DFT results

crystal; symmetry; theory; volume [Å³ per atom]; experiment
Ag2Cr2O7; P-1, #2; DFT (r2SCAN); 13.3; volume = 13.74 Å³/atom (diffraction)
MnPt8; I4/mmm, #139; DFT (r2SCAN); 15.1; -
blödite (Na2Mg(SO4)2·4H2O); -; r2SCAN+rVV10; 9.6; volume = 9.98 Å³/atom (diffraction)
BiGa8Sb7; F-43m, #216; r2SCAN+rVV10; 28.8; -
MgMo2O4; Fd-3m; hybrid DFT (HSE06); 11.6; -
Er2S4Sr; Pnma, #62; hybrid DFT (HSE06); 24.0; -
As2Ge3P; C2/m, #12; r2SCAN+rVV10; 22.8; -
NaSrAs3O9·3H2O; P-1; r2SCAN0; 12.1; -
Cd2Se3Zn; Cmc21, #36; HSE06+D3; 25.7; -
Ba2O4Y; I4/mmm, #139; DFT (r2SCAN); 18.4; -
RhSbAs; P21/c; r2SCANh; 19.5; -
F6MgMn; R-3, #148; r2SCAN+U; 11.7; -
C5Ti8; R-3m, #166; DFT (r2SCAN); 12.4; -
GeMgN2; I-42d, #122; DFT (r2SCAN); 11.7; -
AgAlSnTe4; I-4, #82; r2SCAN+rVV10; 33.1; -
Co3Os; P-6m2, #187; DFT (r2SCAN); 11.8; -
CoPd2Rb2S4; Fmmm, #69; hybrid DFT (HSE06); 24.7; -
Al2MnRu; P4/mmm, #123; DFT (r2SCAN); 13.4; -
ordered In0.75Al0.25Bi; P-43m, #215; r2SCAN+rVV10; 33.1; -
GaNTa2; P63/mmc, #194; DFT (r2SCAN); 13.6; -
Ge4Ho3Pd4; Immm, #71; DFT (r2SCAN); 18.4; volume = 17.97 Å³/atom (diffraction)
S3Tl2; Cmc21, #36; r2SCAN+rVV10; 26.0; -
Cl9K2Ta3; C2/m, #12; DFT (r2SCAN); 26.0; volume = 25.31 Å³/atom (293 K, diffraction)
As2Cs2In2O; C2/m, #12; r2SCAN+rVV10; 29.3; -
Fe3O4; Imma, #74; r2SCAN+U; 10.7; Fe3O4 (Fd-3m): volume = 10.56 Å³/atom (diffraction)
AsSe2; C2; DFT (r2SCAN); 28.9; -
Ba4S3Cl; Cmmm; DFT (r2SCAN); 32.6; -
OSr3Te2; C2/c, #15; DFT (r2SCAN); 32.1; -
STi2Zr; Cmcm, #63; DFT (r2SCAN); 16.4; -
yttrium aluminium monoclinic (Al2O9Y4); -; DFT (r2SCAN); 13.6; volume = 13.60 Å³/atom (293 K, diffraction)
Ca6VO8; Fm-3m; DFT (r2SCAN); 13.8; -
LaMg2Ni; Cmcm, #63; r2SCAN+rVV10; 22.1; volume = 22.75 Å³/atom (diffraction)